Experimentally, Ga2O3 (C2/m) has a volume of 10.44 Å³/atom (273 K, diffraction). GFN1-xTB (tight binding) predicts that beta-Ga₂O₃ has a mean atomic volume of 11.2 Å3/atom.
DFT (r2SCAN) gives InHgPt (No. 156) (-3.6% biaxial strain in (0001), no Poisson relaxation) a density of states N(E) averaged over approximately EF ± 0.2 eV of 0.360 states/eV per atom, a strain energy per atom of 42.76 meV atom⁻¹ and a half-trace of the in-plane stress tensor (compression negative) of -9.435 GPa.
DFT (PBEsol) gives MgGeN₂ (No. 156) (8 GPa) a mean atomic volume of 11.4 Å3/atom.
DFT (PBEsol) predicts that Zn2SeTe (P3m1) has a mean atomic volume of 25.2 Å3/atom.